Computed values

Q: What does HSE06 hybrid DFT give for MgTiN2 (I-42d)?
A: The computed smallest direct gap is 3.84 eV.

Q: What does HSE06+D3 give for Te2O5 (P21)?
A: The computed smallest direct gap is 3.68 eV, the bandgap calculated with spin–orbit coupling (SOC) is 3.40 eV, the crystal density is 5.85 g/cc and the ΔE vs. competing phases is 1 meV/atom.
Measurements on it find a density of 5.69 g/cm³.

Q: What does HSE06 hybrid DFT give for K2Te2 (Pbam)?
A: The computed smallest direct gap is 1.58 eV and the bandgap calculated with spin–orbit coupling (SOC) is 1.44 eV.

Q: What does r2SCAN meta-GGA give for Al7Si2P7 (R3m)?
A: The computed smallest direct gap is 0.89 eV.

Task: estimate the HSE06 hybrid DFT result for Cd2GaAsS2 (Pmn21).
Answer: computed smallest direct gap 1.43 eV and bandgap calculated with spin–orbit coupling (SOC) 1.41 eV

Q: What does HSE06 hybrid DFT give for TiSnO4 (Cmmm)?
A: The computed smallest direct gap is 3.40 eV and the bandgap calculated with spin–orbit coupling (SOC) is 3.41 eV.

Q: What does HSE06 hybrid DFT give for EuTa2WS6 (Amm2)?
A: The computed smallest direct gap is 0.26 eV.

Q: What does HSE06 hybrid DFT give for HgSe (Pnma)?
A: The computed smallest direct gap is 2.13 eV.
In experiments on HgSe (F-43m), the band gap is 0.0 eV (zero-gap material).

Task: estimate the HSE06 hybrid DFT result for Tl4CdNb2O8 (C2).
Answer: computed smallest direct gap 3.72 eV, bandgap calculated with spin–orbit coupling (SOC) 3.55 eV, crystal density 6.20 g/cc and ΔE vs. competing phases 45 meV/atom

Task: estimate the HSE06 hybrid DFT result for Sr2Dy2CuAuTe6 (P21/m) (remark: 4f levels left out).
Answer: computed smallest direct gap 1.21 eV

Task: estimate the HSE06 hybrid DFT result for Ga3Al6Sb5As4 (Imm2).
Answer: computed smallest direct gap 1.08 eV

Q: What does HSE06 hybrid DFT give for molybdenite (MoS2) (P63/mmc)?
A: The computed smallest direct gap is 2.12 eV.

Task: estimate the HSE06 hybrid DFT result for AsBrF2 (Pca21).
Answer: computed smallest direct gap 5.45 eV and bandgap calculated with spin–orbit coupling (SOC) 5.22 eV

Q: What does r2SCAN+U give for NaFePO4 (Pna21)?
A: The computed smallest direct gap is 2.88 eV.

Task: estimate the HSE06 hybrid DFT result for SrPdO3 (Pnma).
Answer: computed smallest direct gap 1.29 eV and bandgap calculated with spin–orbit coupling (SOC) 1.28 eV

Task: estimate the r2SCAN+rVV10 result for MgTe (R-3m).
Answer: computed smallest direct gap 2.34 eV
Experimentally, MgTe (F-43m) has a band gap of 3.5 eV (quoted in the Experimental column of Table 1).

Q: What does HSE06 hybrid DFT give for Li2CdGeS4 (I-42m)?
A: The computed smallest direct gap is 3.40 eV.
In the lab, Li2CdGeS4 (Pmn21) shows a band gap of 3.1 eV (powder, diffuse reflectance).

Task: estimate the r2SCANh result for CsCdAlP2 (Cccm).
Answer: computed smallest direct gap 1.90 eV, bandgap calculated with spin–orbit coupling (SOC) 1.79 eV, crystal density 3.83 g/cc and ΔE vs. competing phases 28 meV/atom

Task: estimate the HSE06 hybrid DFT result for Ge2MoN4 (P63/mmc).
Answer: computed smallest direct gap 2.04 eV

Task: estimate the HSE06 hybrid DFT result for HfGeTe4 (P21/m).
Answer: computed smallest direct gap 1.07 eV

Q: What does HSE06 hybrid DFT give for WB6O12 (R-3)?
A: The computed smallest direct gap is 4.98 eV.

Task: estimate the r2SCANh result for Bi8Zr3Ti5O28 (P1).
Answer: computed smallest direct gap 3.90 eV, bandgap calculated with spin–orbit coupling (SOC) 3.50 eV, crystal density 7.28 g/cc and ΔE vs. competing phases 26 meV/atom

Task: estimate the HSE06 hybrid DFT result for α-RuP4 (P21/c).
Answer: computed smallest direct gap 1.62 eV
Experiment gives it a band gap of 0.38 eV (r, CdP4 type, powder, 300 to 500 K, thermal gap, twice the resistivity activation energy, resistivity vs temperature).

Q: What does r2SCANh give for Ba2TcSi7O18 (P312)?
A: The computed smallest direct gap is 4.76 eV, the crystal density is 3.94 g/cc and the ΔE vs. competing phases is 1 meV/atom.